Simulation summary

trigonal In₂Cu (P-3m1), pressure: 4 GPa by RPBE -> atomic volume 21 Å³/atom
cubic platinum monosilicide (Fm-3m) by SevenNet-l3i5 (machine-learned potential) -> atomic volume 16 Å³/atom; vs measured: PtSi (Pnma): volume 14.95 Å³/atom (diffraction)
orthorhombic Ni₃Pt₅ (Cmm2), -1% (100) biaxial strain by MACE-MPA-0 (machine-learned potential) -> atomic volume 14 Å³/atom
NaOH (Pbcm), -0.75% biaxial strain in the (010) plane by LDA (remark: doubtful: it relaxed to a cell whose proportions differ from the given one's by over 8%) -> atomic volume 9 Å³/atom; vs measured: unstrained NaOH (P21/m): volume 10.98 Å³/atom (diffraction)
LaH2F (P6/mmm), +0.8% uniaxial strain along [11-20] by SevenNet-0 (machine-learned potential) -> atomic volume 18 Å³/atom
rhombohedral Ti₂CSi (R-3m), -0.75% (10-10) biaxial strain by PBEsol -> atomic volume 13 Å³/atom
beta-FeB (Pnma), no spin by PBEsol -> atomic volume 8 Å³/atom; vs measured: FeB (Pnma): volume 8.23 Å³/atom (300 K, diffraction)
SiGe (Pm) by GFN1-xTB (tight binding) -> atomic volume 23 Å³/atom
tetragonal ZnCd₂Se₃ (I-4m2) by PBE -> atomic volume 28 Å³/atom
orthorhombic Al₂GaSc₃N₆ (Amm2), +1.2% (100) biaxial strain by PBEsol -> atomic volume 12 Å³/atom
rock salt cadmium(II) telluride by PW91 -> atomic volume 28 Å³/atom; vs measured: CdTe (F-43m): volume 34.01 Å³/atom (diffraction)
orthorhombic ZnCdSeTe (Pmm2), -2% (001) biaxial strain by rev-vdW-DF2 -> atomic volume 29 Å³/atom
Hg2Zn3SeTe4 (Imm2) by revPBE+D3 -> atomic volume 29 Å³/atom
monoclinic CdPb₅Te₆ (C2/m), under uniaxial strain of +3% in the [010] direction by PET-MAD-S 1.6 (machine-learned potential) -> atomic volume 34 Å³/atom
CoCuTe4 (P21/c), +3% biaxial strain in the (001) plane by PBEsol -> atomic volume 22 Å³/atom
AgCu2Sn (P-6m2) by PBEsol -> atomic volume 17 Å³/atom
hexagonal Ge₃Si₃N₈ (P-6), pressure: 5 GPa by PBE -> atomic volume 11 Å³/atom
tetragonal Pb₂SnSr (P4/mmm), pressure: 0.5 GPa by PBEsol -> atomic volume 29 Å³/atom
CaNiO2 (R-3m) by PBE -> atomic volume 11 Å³/atom
tetragonal AgZrGe (I4/mmm) by PBEsol -> atomic volume 18 Å³/atom
trigonal Nb₂SSe₃ (P-3m1) by GFN1-xTB (tight binding) -> atomic volume 17 Å³/atom
trigonal Sc₂Ge₂Te₅ (P-3m1), under uniaxial strain of -3.6% in the [0001] direction by rev-vdW-DF2 -> atomic volume 28 Å³/atom
orthorhombic zinc germanium dinitride (Ima2) by revPBE -> atomic volume 14 Å³/atom; vs measured: ZnGeN2 (Pna21): volume 11.40 Å³/atom (diffraction)
tetragonal Ni₄ZrAs₂ (P4₂/mnm), +2% (001) biaxial strain by PBEsol -> atomic volume 13 Å³/atom
rhombohedral AlGa₂InSb₄ (R3m), +1.5% (0001) biaxial strain by r²SCAN -> atomic volume 31 Å³/atom
monoclinic NbTaZrN₃ (C2/c), under uniaxial strain of +1% in the [001] direction by LDA -> atomic volume 11 Å³/atom
rhombohedral ScLu₂YO₆ (R3), +1% (11-20) biaxial strain by PET-OMat-S (machine-learned potential) -> atomic volume 14 Å³/atom
monoclinic AlY₇N₈ (Cm) by r²SCAN -> atomic volume 16 Å³/atom
monoclinic Mo₂W₃ (C2/m), -0.8% (001) biaxial strain by r²SCAN -> atomic volume 16 Å³/atom
orthorhombic WV₂TiN₄ (Pmm2), -0.8% (001) biaxial strain by PBE -> atomic volume 9 Å³/atom
orthorhombic NiPtCoFe (Pmmm), under uniaxial strain of +2% in the [010] direction by PET-OMat-S (machine-learned potential) -> atomic volume 12 Å³/atom
rhombohedral Ga₄Br₇ (R-3m) by r²SCAN -> atomic volume 32 Å³/atom